Calculated properties

Calculations on the (110) Fr3FeF6 surface (#225) (10.1 Å slab) with PBEsol yield a net spin moment of 0.50 μ_B/atom.

Calculations on Ga3FeN4 (P-43m) with PBEsol (remark: not the ground state) yield a net spin moment of 0.62 μ_B/atom.

With r²SCAN+D3(BJ), we obtain for OsHBrCl5 (#8) a net spin moment of 0.38 μ_B/atom.

With HSE03, we obtain for ZnMoF6 (#12) a net spin moment of 0.25 μ_B/atom.

Calculations on the (10-11) surface of AlB2-type CrB2 (P6/mmm) (5.8 Å film) with HSE06 yield a net spin moment of 0.45 μ_B/atom.

Calculations on Li2MgCoF6 (#146) with CAM-B3LYP yield a net spin moment of 0.30 μ_B/atom.

Calculations on the (010) Na2CrF4 surface (#14) (9.4 Å slab) with r2SCAN yield a net spin moment of 0.57 μ_B/atom.

Calculations on CoNiCu2 (#160) with r2SCAN yield a net spin moment of 0.62 μ_B/atom.

Calculations on the (101) EuAgSeF surface (#129) (11.1 Å slab) with HISS yield a net spin moment of 1.75 μ_B/atom.

With HSE06, we obtain for the (311) L12-ordered Fe3Pt surface (6.6 Å slab) a net spin moment of 2.48 μ_B/atom.

With r2SCAN, we obtain for Mn4Co5Ni (#123) a net spin moment of 2.01 μ_B/atom.

Calculations on a (0001) film of TaCo2Ni (about 12 Å thick (on the ordered crystal's own axes), with Ir for the outermost Co) with HSE06 yield a net spin moment of 0.35 μ_B/atom.

Calculations on TaRu2Fe (#225) with LDA yield a net spin moment of 1.12 μ_B/atom.

Calculations on FeCo2Ge (#225) with MS2 yield a net spin moment of 1.47 μ_B/atom. Experimentally, FeCo2Ge (Fm-3m) has a saturation moment per atom of 1.425 μB (full-Heusler).

Calculations on a (100)-oriented film of RhNi3 (~8 Å slab cut parallel to the {0001} planes of the hexagonal parent structure) with HSE06 yield a net spin moment of 0.96 μ_B/atom.

With PBEsol, we obtain for Co4V2SiGe3 (#38) (remark: doubtful: the cells may be in different spin or electronic states, so their differences needn't come from the stated change) a net spin moment of 0.02 μ_B/atom.

Calculations on the (11-20) La2RuAlO6 surface (#148) (11.1 Å slab) with r²SCAN+D3(BJ)-ATM yield a net spin moment of 0.10 μ_B/atom.

Calculations on a two-dimensional structure of CrAlSe3 (#11) (2 layers thick) with TASK yield a net spin moment of 0.60 μ_B/atom.

With HSE06, we obtain for the (10-10) Co5Ni surface (#189) (14.8 Å slab) (remark: doubtful: the run may have ended in a false, metastable or unconverged electronic or spin state) a net spin moment of 1.78 μ_B/atom.

With HISS, we obtain for beta-RbCrCl3 (remark: not the ground state) a net spin moment of 0.80 μ_B/atom.

With PBEsol, we obtain for the (11-20) Pt2NiAg surface (#166) (5.5 Å slab) a net spin moment of 0.35 μ_B/atom.

With PBEsol, we obtain for SmCuO2 (#166) a net spin moment of 1.25 μ_B/atom.

With PBEsol, we obtain for VCrFe2 (#216) a net spin moment of 0.74 μ_B/atom.

Calculations on the (10-10) surface of WNi2 (P6/mmm) (3.5 Å film) with HISS yield a net spin moment of 0.73 μ_B/atom.